{"formula": "CdZn2HgSTe3", "sg": "Amm2, No. 38", "xc": "Stillinger-Weber (force field)", "cell volume per atom [Å^3/atom]": 29}
{"formula": "monoclinic ZrO2", "sg": "P21/c", "case": "-1.2% uniaxial strain along [010]", "lab value": "unstrained ZrO2 (P21/c): band gap 5.5 eV", "xc": "HSE06", "calculated band-gap energy [eV]": 5.3}
{"formula": "AgAu2PSe4", "sg": "I222", "case": "at 1.5 GPa", "xc": "HSE06", "calculated min. direct gap [eV]": 1.606}
{"formula": "low-temperature orthorhombic NaCN", "sg": "Pmmn", "lab value": "NaCN (Fm-3m): formation enthalpy -87.5 kJ/mol (298 K)", "xc": "r2SCAN", "formation energy from the elements [eV/atom]": -0.4}
{"formula": "Cu3Sn", "sg": "Pm-3m", "lab value": "Cu3Sn (Cmcm): volume 14.29 Å³/atom (293 K, diffraction)", "xc": "PET-MAD-S 1.6 (machine-learned potential)", "cell volume per atom [Å^3/atom]": 14}
{"formula": "Ag2HgSnS3Se", "sg": "Cm, No. 8", "case": "+1% [010] uniaxial strain", "xc": "AM05", "cell volume per atom [Å^3/atom]": 25}
{"formula": "BaSrBiTaO6", "sg": "Cm, No. 8", "xc": "LC-ωPBE+SOC", "cell volume per atom [Å^3/atom]": 15}
{"formula": "hexagonal-diamond Ge", "sg": "P63/mmc, No. 194", "case": "+3% [1-100] uniaxial strain", "xc": "Tersoff (force field)", "E(ε) − E(0) [meV atom⁻¹]": 8.849, "uniaxial normal stress (compression negative) [GPa]": 4.148}